Simulation summary

1. Sn$_2$SSe in Cm: rev-vdW-DF2 cell volume per atom 26.0 A^3/atom
2. Nb$_5$TaAs$_2$P$_4$ in Imm2, under biaxial strain of +1% in the (001) plane: PBEsol cell volume per atom 16.2 A^3/atom
3. RuSi$_2$ in I4/mmm: PBE cell volume per atom 13.3 A^3/atom
4. Nb2O5 in Pmmn: PBE+D3(BJ) cell volume per atom 14.1 A^3/atom [measured: Nb2O5 (C2/c): volume 11.91 Å³/atom (diffraction)]
5. Ta$_2$NS in Amm2: PET-OMat-S (machine-learned potential) cell volume per atom 14.2 A^3/atom
6. anatase-type zirconium(IV) oxide, +3% uniaxial deformation along [001]: PBEsol cell volume per atom 14.4 A^3/atom [measured: unstrained ZrO2 (P21/c): volume 11.73 Å³/atom (298 K, diffraction)]
7. H$_2$NiO$_2$ in P$\bar{3}$m1, under biaxial strain of +0.75% in the (0001) plane: r²SCAN+rVV10 cell volume per atom 7.5 A^3/atom [measured: unstrained H2NiO2 (P-3m1): volume 7.80 Å³/atom (293 K, diffraction)]
8. Sn$_3$Ge$_3$N$_8$ in C2: PBE cell volume per atom 13.4 A^3/atom